{"formula": "ReMoN2O2", "sg": "Pc, No. 7", "case": "at 4 GPa", "xc": "DFT (PBE)", "lattice parameter along the a axis [Å]": 4.984, "length of lattice vector b [Å]": 4.765, "lattice constant c [Å]": 5.216, "ρ [g/cm^3]": 9.462, "mean distance to the closest neighbouring atom [Å]": 2.011, "shortest Mo nearest-neighbour distance [Å]": 2.016}
{"formula": "Cu2ScAlO4", "sg": "C2/m", "xc": "SevenNet-0+D3(BJ) (machine-learned potential)", "lowest optical phonon frequency at Γ (imaginary shown as negative) [cm⁻¹]": 95.96}
{"formula": "Ba2BiTaO6", "sg": "P4/mmm, No. 123", "case": "at 4 GPa", "xc": "DFT (LDA)", "lattice parameter along the a axis [Å]": 4.206, "lattice constant c [Å]": 8.436, "ρ [g/cm^3]": 8.464, "mean distance to the closest neighbouring atom [Å]": 2.219, "shortest O nearest-neighbour distance [Å]": 1.911, "first-shell O bond distance (max.) [Å]": 2.103}
{"formula": "CdVO3", "sg": "Cmmm, No. 65", "xc": "DFT (r2SCAN)", "volume per atom [Å3/atom]": 16.2, "experiment": "CdVO3 (Pnma): volume 13.39 Å³/atom (diffraction)"}
{"formula": "NiAs-type MgTe", "sg": "P63/mmc", "xc": "HSE06@PBE", "calculated minimum direct band gap [eV]": 2.825, "experiment": "MgTe (F-43m): band gap 3.67 eV (2 K)"}
{"formula": "w-InN", "xc": "GFN1-xTB (tight binding)", "VRH shear modulus G [GPa]": 28.56, "E_VRH [GPa]": 76.24, "elastic stiffness constant C11 [GPa]": 118.8, "elastic stiffness constant C12 [GPa]": 57.00, "elastic stiffness constant C13 [GPa]": 52.36, "elastic stiffness constant C33 [GPa]": 131.1, "experiment": "C12 104 GPa (298 K); InN (P63mc): C11 225 GPa (film, grazing-incidence inelastic x-ray scattering), C13 108 GPa (film, grazing-incidence inelastic x-ray scattering), C33 265 GPa (film, grazing-incidence inelastic x-ray scattering)"}
{"formula": "ordered Ba0.5Sr0.5ZrO3", "sg": "P4/mmm, No. 123", "case": "+6.75% [100]/[001] shear strain", "xc": "DFT (PBEsol)", "energy difference ΔE with respect to the unstrained lattice [meV atom⁻¹]": 15.91, "shear stress [GPa]": 5.297}
{"formula": "corundum-type In2O3", "sg": "R-3c", "xc": "DFT (LDA)", "volume per atom [Å3/atom]": 12.6, "experiment": "volume 12.61 Å³/atom (diffraction)"}
{"formula": "Co2ZrSnH6", "sg": "Amm2, No. 38", "case": "FM ordering", "xc": "DFT (PBE)", "enthalpy of formation [eV atom⁻¹]": -0.05}
{"formula": "Pb2LaNbO6", "sg": "Pmm2", "xc": "DFT (PBE)", "remark": "doubtful", "hole conductivity effective mass (directional harmonic mean) [m_0]": 1.008}
{"formula": "GaAl2N2Sb", "sg": "P3m1, No. 156", "xc": "PET-OMat-S (machine-learned potential)", "remark": "without LO-TO splitting", "highest optical phonon frequency at Γ [cm⁻¹]": 648}
{"formula": "Li2TaVO6", "sg": "R3", "case": "on the lattice of Li2TaNbO6", "xc": "DFT (PBE)", "lowest optical phonon frequency at Γ (imaginary shown as negative) [cm⁻¹]": 135.7}
{"formula": "Ag2AuSn", "sg": "P3m1", "case": "on the lattice of Ag2CuSn", "xc": "DFT (r2SCAN)", "remark": "doubtful", "electronic density of states near the Fermi level (within about 0.2 eV) [states/eV per atom]": 0.283}
{"formula": "MnFePtPd", "sg": "Pmmm", "xc": "PET-OMat-S (machine-learned potential)", "remark": "not the ground state", "VRH shear modulus G [GPa]": 65.41, "E_VRH [GPa]": 170.3, "Poisson's ratio (Voigt–Reuss–Hill average)": 0.302, "longitudinal acoustic velocity (polycrystalline average) [km s⁻¹]": 4.400, "polycrystalline shear wave velocity [km s⁻¹]": 2.344, "θ_D from elastic constants [K]": 320.7}
{"formula": "NdRh2As2", "sg": "P4/nmm, No. 129", "xc": "DFT (PBE)", "remark": "doubtful", "electronic density of states near the Fermi level (within about 0.2 eV) [states/eV per atom]": 0.920, "spin polarization near E_F [%]": 36.63}
{"formula": "CuAl7", "sg": "C2/m, No. 12", "case": "at 1.5 GPa", "xc": "DFT (PBEsol)", "calculated E_gap [eV]": 0.00}